Calculated properties

[PBEsol] Hf2RhPt3 [P4mm], using the Hf2RhAu3 cell parameters (remark: without LO-TO splitting): top zone-centre optical mode = 155 cm-1
[PET-OMAD-S (machine-learned potential)] ZrGeO4 [I41/a], (100) plane strained biaxially by +1.6%, remaining dimensions unchanged (remark: without LO-TO splitting): top zone-centre optical mode = 733 cm-1; vs expt.: unstrained ZrGeO4 (I41/a): highest zone-centre phonon = 802 cm⁻¹ (powder, Raman spectroscopy)